formula  space group  system  theory  remark  result  experiment
Ag2PtTi  P21/m  -  EAM (force field)  -  K_0 128 GPa  -
ordered MnAl0.5Ga0.5  P4/mmm  -  PET-OMat-S (machine-learned potential)  without LO-TO splitting  ω_max(Γ) 342 1/cm  -
tetragonal Br3CsSn  -  biaxially strained by -1.5% in the (001) plane  HSE  -  unit cell dimension a 8.085 Å; cell parameter along the c axis 5.953 Å; density 4.193 g/cm3; mean distance to the closest neighbouring atom 3.095 Å; shortest Cs–neighbor distance in the first coordination shell 3.737 Å; first-shell Cs bond distance (max.) 4.042 Å  unstrained Br3CsSn (P4/mbm): a = 8.179, c = 5.819 Å (270 K, synchrotron X-ray powder diffraction)
AgAlTe2  I-42d  -  GGA-PBEsol  -  formation enthalpy -0.30 eV per atom  -
Cd5HgS4Se2  P3m1  -  r²SCAN  -  electron effective mass m* 0.11 m_e  -
MnNaO2  P2/c  under uniaxial strain of +1.5% in the [001] direction  r²SCAN  -  magnetic moment 0.00 Bohr magnetons per atom  -
B2CaF8  P-3m1  biaxially strained by +1.6% in the (0001) plane  DFT-LDA  -  calculated band-gap energy 7.36 eV  -
AlGaNi3Ta  Pmma  -  SG4  -  density of states within about 0.4 eV of the Fermi energy 0.675 states/eV per atom  -